Benchmark for NaZn2(SeO3)2(OH) (Pnma)

### Volume
| source | value | notes |
|---|---|---|
| lab | 12.97 Å³/atom | 298 K, diffraction |
| r²SCAN | 12.89 Å³/atom | calculated |